First-principles data

Formula; Symmetry; System; Functional; Volume [Å³/atom]; expt.
ordered In0.5Al0.5P0.75Sb0.25; R3m, rhombohedral; +1% biaxial strain in the (11-20) plane; r2SCAN; 25.6; -
ordered Mo0.75W0.25S3; P4, tetragonal; -; r2SCAN+D3(BJ); 23.7; -
Mg3SSe2; Immm, orthorhombic; -2% biaxial strain in the (001) plane; PET-OMat-S (machine-learned potential); 19.3; -
HfMo2Si2C5; P3m1, trigonal; -; HSE06; 12.2; -
Na2AgAsS4; I-4, tetragonal; -; HSE06; 23.5; -
KLi2P; R-3m, rhombohedral; -; PET-OMAD-S+D3(BJ) (machine-learned potential); 20.0; -
CdSnSTe; Cm; -; r2SCAN; 31.4; -
GaInSb2Te6; Imm2; -; SG4; 28.8; -
ilmenite-type zinc metatitanate; -; -; HSE06; 10.3; -
Mg3Zn3S2Se4; Cm, monoclinic; -; r2SCAN; 23.3; -
HfTa2Mo3C6; P4/mmm, tetragonal; -; optPBE-vdW; 11.1; -
Ru5Ni; P-6m2, hexagonal; +2.4% uniaxial strain along [1-100]; PBEsol; 13.1; -
YGa; Cmcm, orthorhombic; -; HSE06; 24.1; volume = 23.79 Å³/atom (diffraction)
Sc6IrRu3Tl2; I4mm; -; r2SCAN; 18.5; -
HfNbC; Fmmm; -; r2SCAN; 13.8; -
kesterite Cu2HgSnS4; -; -; PBEsol; 20.8; -